| Formula | Space group | System | measured | Method | Remark | V/N [Å³/atom] |
|---|---|---|---|---|---|---|
| Y3ScO6 | R-3 | +2% strain applied along the [11-20] axis | - | PBEsol | - | 14.0 |
| AgLaCoAl2 | P4/mmm | - | - | r²SCAN | - | 20.2 |
| Pb3CdS2Se2 | R3m | - | - | HISS | - | 26.0 |
| Ba2LuAsO6 | Fm-3m | - | - | LDA | - | 13.0 |
| VCo3Te4 | P-43m | - | - | PET-OMat-S (machine-learned potential) | - | 23.1 |
| NbW3Mo6 | Amm2 | - | - | PET-OMat-S (machine-learned potential) | - | 16.1 |
| RuGa2 | I4/mmm | - | - | GAM | - | 14.2 |
| TiCd2 | P6/mmm | - | - | PBEsol | - | 18.9 |
| Sr2Au2ZnSi5 | Amm2 | +0.5% uniaxial strain along [100] | - | MACE-MPA-0 (machine-learned potential) | - | 20.1 |
| CaBi | P63/mmc | +0.8% biaxial strain in the (0001) plane | - | r²SCAN | - | 35.3 |
| Sc2HfSe4 | Cmmm | - | - | r²SCAN | - | 22.5 |
| Hf4Al3 | P6/mmm | - | - | PET-OMat-S (machine-learned potential) | - | 19.2 |
| Rb2SeCl4I2 | I4/m | - | - | r²SCAN+D4 | - | 32.9 |
| BaHfRhP2 | F222 | - | - | HSE12 | - | 21.9 |
| Ca2LaNbO6 | R3 | +1% (0001) biaxial strain | - | r²SCAN | - | 14.5 |
| HfSn2 | Cmcm | -0.75% (001) biaxial strain | - | PBEsol | - | 22.0 |
| ScYO3 | P2_1/m | - | - | r²SCAN+D3(BJ) | - | 13.7 |
| Zn3Al | C2/m | -2% biaxial strain in the (010) plane | - | HISS | doubtful: the k-mesh, or the interpolation on it, may be too coarse | 15.4 |
| Ba4Pb2BiAsSb2 | Pm | - | - | r²SCAN0 | - | 41.0 |
| TaCr2 | Fd-3m | +1.5% biaxial strain in the (111) plane | unstrained TaCr2 (P63/mmc): volume 14.11 Å³/atom (diffraction) | HSE06 | - | 13.7 |
| Ti2V3Ni | R-3m | - | - | HSE06 | - | 13.9 |
| Ga4AlAs2Sb3 | Imm2 | - | - | HSE06 | - | 26.5 |
| In2GaAl2Sb5 | I-4m2 | - | - | r²SCAN+D3(BJ) | - | 31.0 |
| In2AsN | P4/mmm | - | - | HSE06 | - | 18.0 |
| Ba3SrHf2S8 | C2 | - | - | r²SCAN | - | 30.4 |
| CrCo3 | Pm-3m | - | - | rVV10 | - | 10.7 |
| Ga5N4Sb | I-4m2 | - | - | optB88-vdW | - | 15.2 |
| Hf2ZrS4Se2 | P3m1 | - | - | vdW-DF-cx | - | 22.5 |
| In3Ga | I4/mmm | - | - | LDA | - | 22.8 |
| B2 TiCo | Pm-3m | +1% biaxial strain in the (110) plane | - | PET-OMat-S (machine-learned potential) | - | 13.4 |
| BaZrAs2O8 | C2/m | - | - | PBEsol | - | 15.9 |
| SnHgS2 | P3m1 | - | - | HSE06 | doubtful: it relaxed to a cell whose proportions differ from the given one's by over 8% | 30.3 |